First-principles data

## Ta2RhZn (space group P4/nmm)
DFT-r2SCAN results
formation energy: -0.4 eV per atom

## MoCoPd3P5 (space group P21)
a learned potential, harmonic, on a structure that the potential relaxed and DFT didn't results
MLIP-predicted lowest ω$_{opt}$(Γ) (< 0 if imaginary): 22 cm^-1
ω$_{max}$(Γ) (MLIP, no LO-TO splitting): 489 cm^-1
phonon ω$_{min}$ over cell-doubling q (ML potential, < 0 if imaginary): 14 cm^-1
most negative phonon frequency (MLIP, 0 if no imaginary modes): 0 cm^-1
maximum phonon frequency (machine-learning potential): 490 cm^-1
mean phonon frequency ⟨ω⟩ (MLIP): 246 cm^-1

## Bi (space group C2/m)
r2SCAN+rVV10 results
V/N: 33 Å³ per atom
expt.: Bi (R-3m): volume = 35.38 Å³/atom (diffraction)

## vanadium manganese carbide (VMn$_2$C) (space group Pnma, no. 62), (111) facet
DFT-r2SCAN results
electron work function: 3.8 eV